Calculated properties

r2SCAN+D3(BJ) predicts that rhombohedral HfNF [R-3m] has a m_h* (harmonic average over directions) of 1.364 m_0.
r2SCAN predicts that Pt5Ag [P4/mmm] has a volume of 15.6 Å3/atom.
vdW-DF3-opt1 gives Sc3Ni2Cu [P-3m1] (-2.4% biaxial strain in the (0001) plane, other dimensions held) an electronic density of states near the Fermi level (within about 0.4 eV) of 0.704 states/eV per atom.
PBEsol gives Ba2FePtO6 [Fm-3m] (-0.8% biaxial strain in the (110) plane) a volume of 12.5 Å3/atom.
PBEsol predicts that rhombohedral AgSbSe2 [R-3m] has an electronic density of states near the Fermi level (within about 0.2 eV) of 0.147 states/eV per atom, a Hill shear modulus of 22.35 GPa, a Hill-averaged Young's modulus of 60.68 GPa, an elastic modulus C11 of 110.4 GPa, an elastic modulus C12 of 55.79 GPa and an elastic modulus C13 of 58.89 GPa.
GW (G₀W₀@PBE) predicts that trigonal calcium cadmium phosphide (CaCd2P2) [P-3m1] (+2% biaxial strain parallel to (0001)) has a calculated lowest direct bandgap of 1.315 eV. In the lab, unstrained CaCd2P2 (P-3m1) shows a band gap of 1.58 eV (powder, photoluminescence).
PET-OMAD-S (machine-learned potential) gives monoclinic Be2Si2P3Sb [C2] (at the lattice parameters of Be2Si2P3As) a bulk modulus of 106 GPa.
PBEsol gives double perovskite Ba2ZnUO6 a volume of 14.5 Å3/atom.
r2SCAN gives orthorhombic IrCu2Al4 intermetallic [Cmmm] (under an applied pressure of 3 GPa) a volume of 14.1 Å3/atom.
PBEsol gives tetragonal CeYAu4In2 intermetallic [P4/mmm] a DOS spin polarization near E_F of 48.30 %.
r2SCAN+D3(BJ) gives rhombohedral platinum selenide (Pt2Se3) [R-3m] (-3% biaxial strain parallel to (0001)) a volume of 19.9 Å3/atom.
PBEsol gives monoclinic AcLaTl2Te3Se [C2/m] (+1% biaxial strain parallel to (001)) a m_h* (harmonic average over directions) of 0.273 m_0, an energy difference ΔE with respect to the unstrained lattice of 1.011 meV atom⁻¹ and an average in-plane stress (σ_xx + σ_yy)/2 (tensile > 0) of 0.446 GPa.
PBEsol predicts that L12 FePd3 (under an applied pressure of 2.5 GPa) has a net magnetization of 1.08 μ_B/atom. Measurements on FePd3 (Cu3Au type, Pm-3m) at ambient pressure find a saturation moment per atom of 1 μB (approximate value).
HISS predicts that rhombohedral MnPd2Al4 intermetallic [R-3m] (at the lattice parameters of MnNi2Al4) has an electronic density of states near the Fermi level (within about 0.2 eV) of 0.187 states/eV per atom, a DOS spin polarization near E_F of 34.91 % and a highest spin magnetic moment among all atomic sites of 3.817 μ_B.
SOGGA gives monoclinic Fe2Pd2Ni3 intermetallic [C2/m] (+0.8% biaxial strain parallel to (001)) a net magnetization of 1.18 μ_B/atom.
OFR2 gives Li2CaGe [Fm-3m] a volume of 17.5 Å3/atom.